Simulation summary

Formula & Space group & Case & Functional & Result & experimental value \\
\hline
ordered Ca0.5Sr0.5TiO3 & Amm2 & - & DFT (PBE) & directionally averaged hole effective mass (harmonic mean) 1.252 mₑ & - \\
ZrSi3O8 & P-4m2 & (001) in-plane biaxial strain of -1.5% & DFT (PBEsol) & energy difference ΔE with respect to the unstrained lattice 2.883 meV/atom; ⟨σ∥⟩ (tension positive) -1.474 GPa & - \\
La2MnSi3 & P6/mmm & - & DFT (PBE) & formation energy per atom -0.63 eV per atom & - \\
CuIn2Al3O8 & Cm & (001) in-plane biaxial strain of +1.6% & DFT (LDA) & net magnetic moment μ 0.01 μ_B/atom & - \\
HfZr2N3 & C2/m & C2/m-type ordering & SevenNet-l3i5 (machine-learned potential) & volume per atom 12.1 Å³ per atom & - \\
BaAu2O4 & I41/a & - & PW91 & volume per atom 15.7 Å³ per atom & volume = 15.14 Å³/atom (diffraction) \\
TaW5Mo2 & Pm & (010) in-plane biaxial strain of -2% & rev-vdW-DF2 & density of states N(E) averaged over approximately EF ± 0.2 eV 0.450 states/eV per atom & - \\
HfW2MoN4 & P3m1 & - & PET-MAD-S 1.6 (machine-learned potential) & elastic stiffness coefficient c44 242.5 GPa & - \\